Computed values

Q: What does rigid-ion Morse (force field) give for Mg2TiSn3O10 (#8) (+2.25% biaxial strain in the (001) plane, other dimensions held)?
A: The total energy per atom referenced to zero strain is 14.41 meV/atom and the average of the two in-plane principal stresses (tension taken as positive) is 7.628 GPa.

Q: What does DFT-PBE give for CdZnSn2O6 (#146)?
A: The m_e* is 0.16 mₑ.

Q: What does DFT-PBEsol give for ScTaInC (#187)?
A: The density of electronic states g(E) within roughly 0.2 eV on either side of the Fermi level is 0.343 states/eV per atom.

Q: What does DFT-PBE give for NaLaTi2O6 (#121) (-2.4% biaxial strain in the (100) plane)?
A: The cell volume per atom is 11.4 Å³/atom.

Task: estimate the DFT-PBEsol result for BaSrZr2O6 (#38).
Answer: lowest optical phonon frequency at Γ (imaginary shown as negative) -29.95 cm-1

Q: What does DFT-PBE give for ScInN2 (#5) (remark: doubtful)?
A: The direction-averaged hole mass m_h (harmonic mean) is 1.536 mₑ.

Q: What does rev-vdW-DF2 give for a sheet of Cd4SSeTe2 (remark: doubtful)?
A: The vacuum work function is 5.20 eV.

Task: estimate the MACE-MPA-0 (machine-learned potential) result for YPtSn2 (#123) (remark: without LO-TO splitting).
Answer: ω_max(Γ) 183 cm-1

Task: estimate the DFT-PBEsol result for Fe2Sn (Cmmm).
Answer: E_form 0.28 eV atom⁻¹

Q: What does BLYP give for Ta (Fm-3m) (remark: doubtful: the cell is unstable against strain in DFT)?
A: The elastic stiffness constant C11 is 101.2 GPa, the elastic stiffness constant C12 is 240.6 GPa and the elastic stiffness constant C44 is 35.39 GPa.

Task: estimate the HSE06@PBE result for Sr4As2O (I4/mmm) (+1.5% uniaxial strain along [110]).
Answer: calculated smallest direct gap 2.002 eV

Q: What does PBE+U give for FeOs2VO8 (#63)?
A: The total magnetic moment per atom is 0.41 Bohr magnetons per atom.

Task: estimate the DFT-PBEsol result for BaSrSnTiO6 (#47).
Answer: m_e* 0.40 mₑ

When V2N (P-31m) is measured, the formation enthalpy is -264.5 kJ/mol (298 K).
Task: estimate the DFT (LDA) result for V2N (#141).
Answer: E_form -1.13 eV atom⁻¹

Q: What does DFT-PBEsol give for CoPtPdZn (#25) (+2% biaxial strain in the (100) plane)?
A: The electronic density of states at the Fermi level N(E_F) is 0.973 states/eV per atom, the average v_F is 2.568 10⁵ m/s, the spin polarization P close to the Fermi level is -71.25 % and the max. atomic spin moment m_s is 1.974 Bohr magnetons.

Q: What does SevenNet-l3i5 (machine-learned potential) give for ZnMn2Te3 (#164) (remark: doubtful: it relaxed to a cell whose proportions differ from the given one's by over 8%)?
A: The bulk modulus is 44 GPa.

Q: What does DFT-PBEsol give for Cd2Zn2S3Se (#156) (-3% biaxial strain in the (0001) plane)?
A: The cell volume per atom is 21.8 Å³/atom.

Task: estimate the DFT-PBEsol result for Mn2NiSSe2 (#156).
Answer: cell volume per atom 16.0 Å³/atom

As measured, BaC2 (I4/mmm) has a formation enthalpy of -18 kcal/mol (298 K).
Task: estimate the TPSS result for BaC2 (#191).
Answer: E_form 1.13 eV atom⁻¹

As measured, FePd (CuAuI type, P4/mmm) has an ordered moment of 2.85 μB (for Fe).
Q: What does DFT (r2SCAN) give for FePd (#166)?
A: The density of electronic states g(E) within roughly 0.2 eV on either side of the Fermi level is 0.847 states/eV per atom, the spin polarization P close to the Fermi level is -68.83 % and the max. atomic spin moment m_s is 3.214 Bohr magnetons.

Task: estimate the hybrid DFT (HSE06) result for LaSc2BO6 (#155).
Answer: calculated smallest direct gap 5.233 eV

Q: What does Tersoff (force field) give for GeSi9 (Imm2) (remark: without LO-TO splitting)?
A: The ω_max(Γ) is 532 cm-1.

Q: What does DFT (r2SCAN) give for a two-dimensional (2D) nanosheet of ZrSnSe4 (+4.8% uniaxial strain in its plane, at right angles to a shortest lattice vector)?
A: The calculated bandgap is 0.00 eV.

In the lab, CrCl3 (R-3) shows a saturation moment per atom of 0.75 μB (rhombohedral low-temperature phase, in a saturating field, 2 K, magnetization).
Q: What does rev-vdW-DF2 give for rhombohedral CrCl3 (#148)?
A: The total magnetic moment per atom is 0.75 Bohr magnetons per atom.

Task: estimate the PET-OMAD-S (machine-learned potential) result for HfTa3Si8 (Amm2) (remark: without LO-TO splitting).
Answer: ω_max(Γ) 462 cm-1

In experiments on BaCO3 (witherite, Pnma), the formation enthalpy is -1216.3 kJ/mol (298 K).
Q: What does DFT-PBE give for BaCO3 (#155)?
A: The E_form is -2.20 eV atom⁻¹.

Q: What does DFT (LDA) give for SrCaHf2O6 (#44) (remark: without LO-TO splitting)?
A: The ω_max(Γ) is 834 cm-1.

Q: What does DFT (r2SCAN) give for AgCoGe2O6 (#15)?
A: The total magnetic moment per atom is 0.00 Bohr magnetons per atom.

Task: estimate the PBE0 result for Cd2ZnTe3 (#44) (-0.75% uniaxial strain along [001]).
Answer: calculated bandgap 2.37 eV

Q: What does DFT-PBEsol give for ZrTiSi4 (Amm2) (+1% biaxial strain in the (001) plane)?
A: The a is 3.644 Å, the unit cell dimension b is 3.630 Å, the lattice parameter c is 13.91 Å, the crystallographic density D_x is 4.539 g/cm3, the mean nearest-neighbour distance is 2.547 Å and the distance from silicon to the closest atom in its first coordination shell is 2.415 Å.

Q: What does rev-vdW-DF2 give for WNbSe2Te2 (#156)?
A: The density of electronic states g(E) within roughly 0.2 eV on either side of the Fermi level is 0.583 states/eV per atom.

Task: estimate the rSCAN result for LiMg2Hg (#225).
Answer: calculated bandgap 0.00 eV